Br2CuO2Sr2 (I4/mmm, tetragonal) was studied in r²SCAN+D3 (remark: in its own antiferromagnetic order), where its total magnetic moment per atom equals 0.00 μB per atom.

La3Si2 (P4/mbm) was studied in vdW-DF2, where its total magnetic moment per atom equals 0.00 μB per atom.

Within HSE06 hybrid DFT, L12 Rh3Th is found to have a total magnetic moment per atom of 0.07 μB per atom.

Within revPBE+D3, GdPt (Pnma) (remark: in its own antiferromagnetic order) is found to have a total magnetic moment per atom of 0.00 μB per atom. When it is measured, the saturation moment per atom is 3.35 μB (polycrystal, 4.2 K, spontaneous magnetization).

Within revTPSS, rutile osmium dioxide is found to have a total magnetic moment per atom of 0.00 μB per atom.

Within r2SCAN meta-GGA, CuAl2-type iron digermanide (remark: in its own antiferromagnetic order) is found to have a total magnetic moment per atom of 0.00 μB per atom.

Heusler Co2TiSn (Fm-3m) was studied in vdW-DF3-opt2, where its total magnetic moment per atom equals 0.50 μB per atom. In the lab, it shows a saturation moment per atom of 0.49 μB.

magnesium ferrite (Imma, orthorhombic) was studied in HSE06+D3 (remark: D3 may have made this false), where its total magnetic moment per atom equals 0.00 μB per atom. As measured, MgFe2O4 (spinel, Fd-3m) has a saturation moment per atom of 0.157 μB (extrapolated to 0 K).

B2Nd3Ni13 (P6/mmm, hexagonal) was studied in vdW-DF3-opt2 (remark: 4f moments left out), where its total magnetic moment per atom equals 0.06 μB per atom. Measurements on B2Nd3Ni13 (phase not stated) find a saturation moment per atom of 0.381 μB (4.2 K, at 9 T).

Magnéli phase O9V5 was studied in vdW-DF2, where its total magnetic moment per atom equals 0.50 μB per atom.

orthorhombic yttrium orthoferrite was studied in r²SCANh (remark: in its own antiferromagnetic order), where its total magnetic moment per atom equals 0.00 μB per atom.

Within vdW-DF2, AlB2-type manganese diboride (remark: in its own antiferromagnetic order) is found to have a total magnetic moment per atom of 0.00 μB per atom. In the lab, it shows a saturation moment per atom of 0.0833 μB (AlB2 type, bulk magnetic measurements).